{"compound": "ZnIn4N4S", "space_group": "R3m", "system": "+2% biaxial strain in the (0001) plane", "method": "DFT-r2SCAN", "remark": "without LO-TO splitting", "highest Γ-point phonon frequency [cm-1]": 583}
{"compound": "Sc2TiNbGe2", "space_group": "P-4m2", "method": "DFT-r2SCAN", "electron-phonon resistivity at 300 K [micro-ohm cm]": 63}
{"compound": "PbLiNO", "space_group": "R3m, No. 160", "method": "PET-OMat-S (machine-learned potential)", "isotropic shear modulus μ (Hill approximation) [GPa]": 33.26, "isotropic Young's modulus in the Voigt–Reuss–Hill (VRH) scheme [GPa]": 85.08, "C11 [GPa]": 143.4, "C12 [GPa]": 49.86, "C13 [GPa]": 26.61, "C33 [GPa]": 100.2}
{"compound": "VW2Nb2Ta", "space_group": "Cmmm, No. 65", "method": "DFT-PBEsol", "lowest optical phonon frequency at Γ (imaginary shown as negative) [cm-1]": 53.41, "total EPC strength λ": 0.624, "electron mean free path (EMFP) at room temperature [nm]": 5.859}
{"compound": "SnPb4STe4", "space_group": "R3m, No. 160", "method": "DFT-HSE06", "calculated minimum direct energy gap [eV]": 0.742, "reciprocal of the direction-averaged inverse hole effective mass [mₑ]": 0.111}
{"compound": "TlCu3O2", "space_group": "P-3m1", "method": "DFT-PBEsol", "remark": "doubtful: it relaxed to a cell whose proportions differ from the given one's by over 8%", "volume per atom [Å^3/atom]": 15}
{"compound": "K4HClBr2", "space_group": "P2/m", "method": "DFT-PBEsol", "isotropic shear modulus μ (Hill approximation) [GPa]": 8.65, "isotropic Young's modulus in the Voigt–Reuss–Hill (VRH) scheme [GPa]": 21.85, "VRH Poisson's ratio": 0.263, "isotropic aggregate VP [km s⁻¹]": 3.383, "polycrystalline shear wave velocity [km s⁻¹]": 1.918}
{"compound": "delafossite PdCoO2", "space_group": "R-3m", "system": "+1% uniaxial strain along [0001]", "method": "DFT-r2SCAN", "remark": "without LO-TO splitting", "highest Γ-point phonon frequency [cm-1]": 699, "observed": "unstrained PdCoO2 (delafossite, R-3m): highest zone-centre phonon = 730 cm⁻¹ (single crystal)"}
{"compound": "AlAg4", "space_group": "Immm, No. 71", "system": "at 5 GPa", "method": "DFT-PBEsol", "lowest optical phonon frequency at Γ (imaginary shown as negative) [cm-1]": 68.05}
{"compound": "MoV4", "space_group": "R-3m, No. 166", "method": "AM05", "remark": "without LO-TO splitting", "highest Γ-point phonon frequency [cm-1]": 272}
{"compound": "SnPd5", "space_group": "R32, No. 155", "method": "optB88-vdW", "ΔHf [eV atom⁻¹]": -0.3}
{"compound": "Ga2InBP4", "space_group": "Pm, No. 6", "method": "DFT-PBEsol", "remark": "without LO-TO splitting", "highest Γ-point phonon frequency [cm-1]": 626}
{"compound": "Ga3Rh2Ni", "space_group": "P4/mmm, No. 123", "method": "DFT-PBEsol", "remark": "doubtful: two programs disagree under PBEsol", "product of resistivity and electron mean free path along the c direction [10⁻¹⁶ Ω m²]": 14.40}
{"compound": "Si3Ge2Sn", "space_group": "I-4m2, No. 119", "system": "-1.2% uniaxial strain along [001]", "method": "DFT-HSE06", "volume per atom [Å^3/atom]": 23}
{"compound": "SnSr3Se4", "space_group": "Cmmm, No. 65", "method": "PET-OMAD-S (machine-learned potential)", "isotropic shear modulus μ (Hill approximation) [GPa]": 26.79, "isotropic Young's modulus in the Voigt–Reuss–Hill (VRH) scheme [GPa]": 67.35, "VRH Poisson's ratio": 0.257, "isotropic aggregate VP [km s⁻¹]": 4.057, "polycrystalline shear wave velocity [km s⁻¹]": 2.320, "θD from elastic constants [K]": 249.5}
{"compound": "AlScSi", "space_group": "Cmcm, No. 63", "method": "DFT-PBEsol", "isotropic aggregate VP [km s⁻¹]": 7.814, "polycrystalline shear wave velocity [km s⁻¹]": 4.707, "θD from elastic constants [K]": 603.9}
{"compound": "Ga2PtRhTi2", "space_group": "P-6m2, No. 187", "method": "DFT-PBEsol", "remark": "without LO-TO splitting", "highest Γ-point phonon frequency [cm-1]": 299}
{"compound": "Bi2PbS4", "space_group": "R-3m, No. 166", "method": "r2SCAN+rVV10", "calculated VBM–CBM gap [eV]": 1.1}
{"compound": "ordered InP0.8Sb0.2", "space_group": "Imm2, No. 44", "method": "DFT-r2SCAN", "reciprocal of the direction-averaged inverse hole effective mass [mₑ]": 0.307}
{"compound": "ordered In0.6Al0.4P", "space_group": "I-4m2, No. 119", "system": "+1% biaxial strain in the (001) plane", "method": "DFT-r2SCAN", "a [angstrom]": 4.090, "c-axis length [angstrom]": 28.39, "crystal density [g/cm³]": 3.869, "average nearest-neighbour interatomic distance [angstrom]": 2.475, "shortest center-to-vertex distance in the In coordination polyhedron [angstrom]": 2.541, "longest center-to-vertex distance in the In coordination polyhedron [angstrom]": 2.551}
{"compound": "Tl5CuY", "space_group": "P4/mmm, No. 123", "method": "LAK", "density of electronic states g(E) within roughly 0.2 eV on either side of the Fermi level [states/eV per atom]": 0.501}
{"compound": "tetragonal WO3", "space_group": "P4/ncc, No. 130", "system": "-3% uniaxial strain along [110]", "method": "DFT-PBEsol", "lowest optical phonon frequency at Γ (imaginary shown as negative) [cm-1]": -112.3}
{"compound": "W2Ti2CN", "space_group": "Imm2, No. 44", "method": "DFT-PBEsol", "ΔHf [eV atom⁻¹]": -0.6}
{"compound": "Sb4GaNAs4", "space_group": "I-4, No. 82", "method": "rev-vdW-DF2", "remark": "without LO-TO splitting", "highest Γ-point phonon frequency [cm-1]": 344}
{"compound": "wurtzite AlP", "space_group": "P63mc", "system": "at 1 GPa", "method": "HSE06+BSE", "refractive index n at 589 nm with electron-hole interaction": 3.111, "observed": "AlP (F-43m) at ambient pressure: refractive index = 3.027 (at 506 nm, at the band gap energy)"}
{"compound": "In6Cd3SrO12Te", "space_group": "R3m, No. 160", "method": "TM", "volume per atom [Å^3/atom]": 21}
{"compound": "CsBrF2", "space_group": "Pnnm, No. 58", "system": "+1.5% biaxial strain in the (010) plane", "method": "WC", "volume per atom [Å^3/atom]": 26}
{"compound": "Al3PSb2", "space_group": "I-4m2, No. 119", "system": "at 1.5 GPa", "method": "DFT-r2SCAN", "volume per atom [Å^3/atom]": 26}
{"compound": "SnZn2AuLa", "space_group": "I4mm, No. 107", "method": "DFT-PBEsol", "lowest optical phonon frequency at Γ (imaginary shown as negative) [cm-1]": 30.19, "phonon-limited in-plane resistivity ρab at room temperature [micro-ohm cm]": 30.94, "e-ph resistivity at room temperature (I ∥ c) [micro-ohm cm]": 37.68, "total EPC strength λ": 0.636, "electron mean free path (EMFP) at room temperature [nm]": 5.370}
{"compound": "Hf2PtH2", "space_group": "I4/mmm", "method": "DFT-PBEsol", "in-plane ρ0 × λ (⊥ c) [10⁻¹⁶ Ω m²]": 7.706, "product of resistivity and electron mean free path along the c direction [10⁻¹⁶ Ω m²]": 9.098, "VRH Poisson's ratio": 0.387, "isotropic aggregate VP [km s⁻¹]": 3.881, "polycrystalline shear wave velocity [km s⁻¹]": 1.669, "θD from elastic constants [K]": 243.1}
{"compound": "Au3La3SbP2H3", "space_group": "R3, No. 146", "method": "DFT-HSE06", "calculated VBM–CBM gap [eV]": 0.6}
{"compound": "Cd3HgTe4", "space_group": "R3m", "method": "DFT-HSE06", "volume per atom [Å^3/atom]": 35}